Calculated properties

Formula & Space group & Case & observed & Method & Remark & Result \\
\hline
AgHgAsO3 & Cc & - & - & r2SCAN+D3(BJ) & - & volume per atom 15 Å³ per atom \\
Ni₄Cd₃Si₃ & Pm, #6 & +1.6% (100) biaxial strain & - & PBEsol & - & volume per atom 15 Å³ per atom \\
alpha-SnO & - & +1% (001) biaxial strain & - & rVV10 & - & energy relative to the unstrained structure 1.733 meV atom⁻¹; mean in-plane normal stress in the tension-positive convention 1.483 GPa \\
AlSb & Fm3̄m, #225 & in the unit cell of InSb & - & LDA & - & DOS within ~0.2 eV of EF 0.681 states/eV per atom; average Fermi velocity 8.317 10⁵ m/s \\
Rh3Pb2S2 & R-3m & +2% biaxial strain in the (0001) plane & unstrained Rh3Pb2S2 (R-3m): a = 5.696 Å (293 K, X-ray diffraction); unstrained Rh3Pb2S2 (rhodplumsite, R-3m): density = 9.74 g/cm³ & PBEsol & - & cell length a 5.827 angstrom; lattice parameter c 13.58 angstrom; density 9.820 g/cc; mean nearest-neighbour distance 2.469 angstrom; minimum first-shell distance around Rh 2.310 angstrom; maximum first-shell Rh–neighbour separation r_max 2.310 angstrom \\
Mg2Mn2N & P4/mmm & - & - & LDA & - & total magnetic moment per atom 0.0 Bohr magnetons per atom \\
BAl₂AsSb₂ & Cm, #8 & - & - & PBEsol & doubtful: the gap is so narrow that the bands may be inverted & hole effective mass (harmonic mean over directions) 0.183 m0 \\
GaBAsSb & P3m1, #156 & - & - & LDA & - & volume per atom 19 Å³ per atom \\
Pt₂Al₃ & P3̄m1, #164 & - & - & TPSS & - & DOS within ~0.2 eV of EF 0.173 states/eV per atom \\
ilmenite-type ZnSiO₃ & - & - & - & r2SCAN & - & calculated band gap Eg 4.3 eV \\
WSSe & P3̄m1, #164 & - & - & LDA & - & electron band mass 0.49 m0 \\
Cr₅Te₈ & C2/m, #12 & +1% (001) biaxial strain & - & LDA & - & cell length a 11.31 angstrom; lattice parameter b 7.796 angstrom; lattice parameter c 8.694 angstrom; density 7.268 g/cc; mean nearest-neighbour distance 2.638 angstrom; minimum first-shell distance around Cr 2.622 angstrom \\
ordered Mg₀.₇₅Zn₀.₂₅S & Pm3̄m, #221 & -2.25% equibiaxial strain in (001), other strain components zero & - & PBEsol & - & energy relative to the unstrained structure 12.52 meV atom⁻¹; mean in-plane normal stress in the tension-positive convention -5.223 GPa \\
AgAlO2 & P63/mmc & +1.5% biaxial strain in the (0001) plane & unstrained AgAlO2 (P63/mmc): a = 2.896, c = 12.219 Å (diffraction) & PBEsol & - & cell length a 2.925 angstrom; lattice parameter c 12.13 angstrom; density 6.166 g/cc; mean nearest-neighbour distance 1.973 angstrom; minimum first-shell distance around Ag 2.086 angstrom; maximum first-shell Ag–neighbour separation r_max 2.086 angstrom \\
SrCaNi₅Zn₅ & Cmm2, #35 & [100] axis strained uniaxially by +3% & - & PBE & - & volume per atom 16 Å³ per atom \\
K₂S & Pnma, #62 & - & - & vdW-DF-C09 & - & hole effective mass (harmonic mean over directions) 1.823 m0 \\